Computed values

compound  space group  theory  remark  average volume per atom [Å³/atom]  experimental value
RuRh2Pt  P4mm  MACE-MPA-0 (machine-learned potential)  -  14.4  -
SrPb2Se3  Immm  DFT (PBEsol)  -  28.9  -
TaMo2C2  P4/mbm  DFT (r2SCAN)  -  11.4  -
HfZr2Pt2Se10  C2/m  r²SCAN+D3(BJ)  -  24.2  -
SrZnBiF  P4/nmm  DFT (PBEsol)  -  22.2  -
Ag2SiSeTe2  Cmc2_1  hybrid DFT (HSE06)  -  28.6  -
ScAuAg  P4/mmm  DFT (PBEsol)  -  17.9  -
CsRbOsO4  I-4  SevenNet-0+D3(BJ) (machine-learned potential)  doubtful: it relaxed to a cell whose proportions differ from the given one's by over 8%  29.1  -
Sc3HfZr2Ru3Ir3  Imm2  DFT (PBEsol)  -  16.5  -
ZrMnIrSi  F-43m  DFT (PBEsol)  -  14.1  -
RbK3Na2Li2Te4  Fmm2  hybrid DFT (HSE06)  -  33.5  -
Cd3Zn2SeTe4  Cm  DFT (PBEsol)  -  30.4  -
LT-zirconium(IV) molybdate  -  SevenNet-0+D3(BJ) (machine-learned potential)  -  18.7  volume 17.87 Å³/atom (diffraction)
Zr3CrO  Cmcm  DFT (PBEsol)  -  15.9  -
AgRa2ReO6  Fm-3m  DFT (r2SCAN)  -  15.6  -
Ag5Al  P-62m  DFT (r2SCAN)  -  16.9  -
Sr4O3F2  C2/m  PET-OMat-S (machine-learned potential)  -  19.5  -
Mg4Zn4TeSSe6  Cm  SevenNet-0 (machine-learned potential)  -  25.5  -
AgCuGa2Se4  I-4  DFT (PBEsol)  -  22.9  -
Pd3Sb2  Ibam  MACE-MPA-0 (machine-learned potential)  -  19.4  -
ordered Ba0.5Sr0.5O  Cmmm  r²SCAN+D4  -  24.8  -
TiNiGe half-Heusler  -  DFT (PBEsol)  -  14.6  -
Mn2Ga3  P4/m  DFT (PBEsol)  -  13.2  -
V2MoAl  Ama2  PET-OMAD-S (machine-learned potential)  -  13.9  -
CuZn2AlSe4  Pm  DFT (PBEsol)  -  22.0  -
Ti2Mn2VNiAl2  P-4m2  DFT (r2SCAN)  -  14.1  -
Hf4Co2Ni2SiGe7  Cm  DFT (PBEsol)  -  15.0  -
zirconium(IV) chloride (ZrCl4)  P2/c  rev-vdW-DF2  -  27.1  volume 27.82 Å³/atom (diffraction)
stillwellite-type lead borophosphate  -  MACE-MPA-0 (machine-learned potential)  -  12.4  volume 11.55 Å³/atom (diffraction)
ZnGeTe  P3m1  DFT (PBEsol)  -  21.8  -
Hf3FeRh2  P4/mmm  DFT (PBEsol)  -  16.3  -
Pt2Fe3Si2  C2/m  SevenNet-0 (machine-learned potential)  -  12.9  -